Computed values

Task: estimate the DFT (PBEsol) result for GaAlSb2 (P-4m2) (+1.2% biaxial strain in the (001) plane) (remark: doubtful).
Answer: electron band mass 0.11 m₀

Q: What does DFT (PBEsol) give for GaBP2 (P3m1, No. 156) (+1.2% biaxial strain in the (0001) plane)?
A: The lowest ω_opt(Γ) (< 0 if imaginary) is 116.3 1/cm, the mean phonon thermal conductivity κph at a temperature of 300 K is 49.41 W/(m·K), the κL (⊥ c, 300 K) is 52.72 W/(m·K), the phonon thermal conductivity along the c-axis at 300 K is 42.80 W/(m·K) and the lattice thermal conductivity (κxx + κyy + κzz)/3 at 300 K with one isotope per element is 52.43 W/(m·K).

Task: estimate the vdW-DF-C09 result for Sr4Cl7F (P-43m, No. 215).
Answer: maximum zone-centre phonon frequency ω_max of the modelled cell 223.5 1/cm

Task: estimate the r²SCAN+rVV10 result for Ni2C (I4/mcm, No. 140) (on the lattice of Ni2B).
Answer: near-Fermi-level density of states (DOS, window half-width ≈ 0.2 eV) 0.489 states/eV per atom, orientationally averaged unscreened plasma frequency 3.554 eV, free-carrier plasma energy in the ab plane 3.856 eV, unscreened plasma frequency along c 2.855 eV, direction-averaged resistivity scaling figure of merit (ρ0λ) 13.56 10⁻¹⁶ Ω m² and (ρλ)_ab 11.38 10⁻¹⁶ Ω m²

Task: estimate the DFT-LDA result for B4 ZnO (+1.2% biaxial strain in the (0001) plane).
Answer: hole effective mass (harmonic mean over directions) 0.433 m₀, E_strain 2.156 meV/atom and average in-plane stress (tensile positive) 2.746 GPa
Experiment gives unstrained ZnO (wurtzite, P63mc) a hole mass of 0.58 m_e.

Q: What does DFT (PBEsol) give for Ca3BN3 (P4/mmm, No. 123)?
A: The incompressibility is 87 GPa.

Task: estimate the DFT (PBEsol) result for CuAu-ordered InGaP2.
Answer: ΔHf -0.28 eV atom⁻¹

Q: What does r2SCAN meta-GGA give for Ni3Ge (Pm-3m, No. 221) (on the lattice of Ni3Sn)?
A: The magnetic moment per atom is 0.04 Bohr magnetons per atom.

Task: estimate the DFT (PBEsol) result for NbVB (P3m1) (remark: without LO-TO splitting).
Answer: highest Γ-point phonon frequency 637 1/cm

Task: estimate the rSCAN result for TaNbC2 (P4/mmm) (remark: doubtful: it includes the strain energy of another functional's geometry).
Answer: ΔHf -0.74 eV atom⁻¹

Task: estimate the DFT (PBEsol) result for Zn2STe (R3m).
Answer: incompressibility 60 GPa

Task: estimate the RPBE result for TaVN (P3m1, No. 156) (on the lattice of TaNbN).
Answer: near-Fermi-level density of states (DOS, window half-width ≈ 0.2 eV) 0.555 states/eV per atom and mean Fermi speed 3.986 10⁵ m/s

Q: What does PET-OMAD-S (machine-learned potential) give for cubic ZrC?
A: The average volume per atom is 12.7 Å^3/atom.
Experimentally, it has a volume of 12.98 Å³/atom (298 K, diffraction).

Task: estimate the SevenNet-l3i5 (machine-learned potential) result for β-BeO (+0.75% shear strain between [100] and [001]).
Answer: E_strain 0.163 meV/atom and τ 0.951 GPa

Q: What does DFT (PBEsol) give for Ta2NbCN2 (P3m1, No. 156)?
A: The ΔHf is -1.00 eV atom⁻¹.

Q: What does GW (G₀W₀@PBE) give for BN (F-43m) (+1% biaxial strain in the (110) plane)?
A: The theoretical band gap is 5.93 eV.
When unstrained BN (zincblende, F-43m) is measured, the band gap is 6.4 eV (300 K).

Q: What does r2SCAN meta-GGA give for rocksalt HfC?
A: The near-Fermi-level density of states (DOS, window half-width ≈ 0.2 eV) is 0.121 states/eV per atom, the arithmetic mean of the Voigt and Reuss shear moduli is 195.8 GPa, the VRH-averaged elastic modulus E is 464.0 GPa, the c11 is 521.4 GPa, the c12 is 107.8 GPa and the c44 is 188.7 GPa.
As measured, it has a shear modulus of 195 GPa (room-temperature experiment of Brown et al. 1966), a Young's modulus of 400 GPa (293 K), a C11 of 500 GPa, a C12 of 114 GPa (B1 NaCl, 298 K) and a C44 of 180 GPa.

Task: estimate the PET-OMAD-S (machine-learned potential) result for LaYRu4Si4 (Cmmm, No. 65).
Answer: aggregate shear-wave velocity VS 3.075 km s⁻¹ and Debye characteristic temperature from elastic data 398.7 K

Q: What does DFT (PBEsol) give for GeSi3 (Fmm2, No. 42)?
A: The average volume per atom is 21.8 Å^3/atom.

Q: What does DFT (PBE) give for NiCu2In (F-43m, No. 216)?
A: The near-Fermi-level density of states (DOS, window half-width ≈ 0.2 eV) is 0.434 states/eV per atom and the mean Fermi speed is 8.057 10⁵ m/s.

Task: estimate the DFT-LDA result for NbWSi4 (Cmmm, No. 65) (remark: doubtful: it includes the strain energy of another functional's geometry).
Answer: ΔHf -0.49 eV atom⁻¹

Q: What does DFT (PBEsol) give for L10 PtZn (at 2.5 GPa)?
A: The Debye characteristic temperature from elastic data is 310.6 K.

Task: estimate the r2SCAN meta-GGA result for hexagonal close-packed Ti (at 12 GPa).
Answer: near-Fermi-level density of states (DOS, window half-width ≈ 0.2 eV) 0.829 states/eV per atom, orientationally averaged unscreened plasma frequency 4.239 eV, free-carrier plasma energy in the ab plane 4.163 eV, unscreened plasma frequency along c 4.388 eV, direction-averaged resistivity scaling figure of merit (ρ0λ) 11.21 10⁻¹⁶ Ω m² and (ρλ)_ab 12.32 10⁻¹⁶ Ω m²
Experimentally, Ti (P63/mmc) at ambient pressure has a plasma energy of 2.52 eV (Drude fit by eye to infrared optical constants).

Q: What does DFT (PBE) give for VF2 (Fm-3m, No. 225)?
A: The magnetic moment per atom is 1.00 Bohr magnetons per atom.

Task: estimate the r2SCAN meta-GGA result for TiNb2C3 (P-3m1, No. 164).
Answer: average volume per atom 10.9 Å^3/atom

Task: estimate the WC result for NaLi2As (Fm-3m, No. 225).
Answer: electron band mass 0.29 m₀

Q: What does TASK give for stishovite (SiO2) (P42/mnm) (at 8 GPa)?
A: The hole effective mass (harmonic mean over directions) is 1.226 m₀.

Q: What does DFT (PBEsol) give for fcc Cu?
A: The crystal density is 9.302 g cm⁻³, the average nearest-neighbor distance is 2.522 Å, the a-axis lattice constant is 3.567 Å and the average distance from the Cu site to its 12 nearest neighbors is 2.522 Å.
As measured, it has a density of 8.96 g/cm³ (cubic, 298 K) and a = 3.62 Å (fcc).

Task: estimate the DFT (PBEsol) result for Al3P2N (Imm2, No. 44).
Answer: aggregate shear-wave velocity VS 4.651 km s⁻¹ and Debye characteristic temperature from elastic data 606.5 K

Q: What does r2SCAN meta-GGA give for La3ScN (Pm-3m, No. 221)?
A: The ΔHf is -0.60 eV atom⁻¹.

Q: What does MACE-MPA-0 (machine-learned potential) give for NaNGeO (R3m, No. 160)?
A: The ΔHf is -0.29 eV atom⁻¹.

Task: estimate the r2SCAN meta-GGA result for Ti3AlB (Pm-3m, No. 221) (on the lattice of Ti3AlC).
Answer: near-Fermi-level density of states (DOS, window half-width ≈ 0.2 eV) 0.512 states/eV per atom, orientationally averaged unscreened plasma frequency 3.572 eV and direction-averaged resistivity scaling figure of merit (ρ0λ) 14.24 10⁻¹⁶ Ω m²